## Cd₂GeSiN₄ in I4̄2m
B3PW91 results
theoretical VBM–CBM gap: 1.99 eV

## PbB₂HfO₆ in R3̄
hybrid DFT (HSE06) results
cell volume per atom: 12.3 Å³/atom

## wurtz-kesterite Ag₂ZnSiS₄, +1.5% uniaxial strain along [001], other dimensions held
DFT (PBEsol) results
reciprocal of the direction-averaged inverse hole effective mass: 0.809 m_0
strain energy per atom: 1.279 meV per atom
axial stress under uniaxial loading (tensile positive): 1.480 GPa

## xenon in Fm3̄m
r²SCAN+D3(BJ) results
cell volume per atom: 61.4 Å³/atom

## C₅H₃Br₂N in Fmm2
PET-MAD-S 1.6+D3(BJ) (machine-learned potential) results
lowest Γ-point phonon frequency excluding acoustic modes (imaginary reported as negative): 26.61 cm⁻¹

## V3CrAl2C2 in P3m1
SCAN+rVV10 results
DOS within ~0.2 eV of EF: 0.567 states/eV per atom

## Li2ThN2 in P-3m1
hybrid DFT (HSE06) results
incompressibility: 124 GPa

## Zr₂Pd₂InAs in I4̄2d
DFT (r2SCAN) results
incompressibility: 130 GPa

## Sc4PAsBi2 in P2/m, -1% biaxial strain in the (010) plane
DFT (r2SCAN) results
a-axis lattice constant: 6.828 Å
cell parameter along the b axis: 4.013 Å
lattice constant c: 7.053 Å
ρ: 6.389 g/cm³
mean distance to the closest neighbouring atom: 2.762 Å
minimum distance from P to its nearest neighbors: 2.680 Å

## SnAl₂C in R3̄m
DFT (LDA) results
remark: doubtful: it includes the strain energy of another functional's geometry
formation energy from the elements: 0.02 eV per atom

## Hf₃MnPd₁₂ in P4/mmm, +1.5% shear strain between [001] and [110]
HISS results
remark: doubtful: the result may have an error that comes from the set-up or the analysis
maximum atom-resolved spin moment: 4.619 μB

## hcp Al in P63/mmc, +1.6% uniaxial strain along [0001]
PET-OMat-S (machine-learned potential) results
cell volume per atom: 16.6 Å³/atom
measured: unstrained Al (Fm-3m): volume 16.60 Å³/atom (diffraction)

## PdPtB in Cm
hybrid DFT (HSE06) results
DOS within ~0.4 eV of EF: 0.204 states/eV per atom

## Ir₃Fe₃Pd in Cmcm, at 3 GPa
DFT (PBEsol) results
cell volume per atom: 12.8 Å³/atom

## BaAgPO₄ in P4̄2c
SevenNet-0+D3(BJ) (machine-learned potential) results
formation energy from the elements: -2.10 eV per atom

## CoNi₃ in P6̄m2
PBEsol+DMFT results
largest paramagnetic-state d-shell local moment at long times: 1.010 μB
maximum instantaneous local moment of a d shell: 1.684 μB
quasi-particle mass in units of the bare band mass: 2.346

## HfNi₂Al₅ in I4/mmm
PET-OMat-S (machine-learned potential) results
formation energy from the elements: -0.55 eV per atom

## Ta2Ga in I4/mmm
PET-OMat-S (machine-learned potential) results
second-order elastic constant C44: 101.1 GPa
Voigt-Reuss-Hill Poisson ratio ν_VRH: 0.284

## Ag₃Sn₂ in C2/m
HSE12s results
cell volume per atom: 22.0 Å³/atom

## Sr₂Sc₂O₅ in C2/m
DFT (LDA) results
electron effective mass: 0.90 m_0

## Ti3NbRu2 in P4/mmm, on the lattice of Ti3NbCo2
DFT (PBEsol) results
second-order elastic constant C33: 340.5 GPa
second-order elastic constant C44: 101.5 GPa
Voigt-Reuss-Hill Poisson ratio ν_VRH: 0.323
polycrystalline longitudinal sound velocity: 6.652 km/s
transverse acoustic velocity vT in polycrystalline form: 3.401 km/s
Debye temperature from elastic wave velocities: 470.0 K

## FePtP₆ in C2/m
DFT (r2SCAN) results
mean radius of the first coordination shell around the phosphorus site: 2.294 Å

## CaSiCl6 in R-3
DFT (PBEsol) results
electron effective mass: 1.98 m_0

## Sb2SSe2 in R3m
r²SCAN+D3(BJ) results
cell volume per atom: 26.1 Å³/atom